Computed values

With vdW-DF-cx, we obtain for double perovskite Ba2FeMoO6 (Fm-3m) a net magnetization of 0.40 μ_B/atom. Experimentally, it has a saturation moment per atom of 0.36 μB (powder, SQUID magnetometry).
Calculations on CaF2-type NiSi₂ with r²SCAN yield a stiffness matrix element C44 of 88.42 GPa.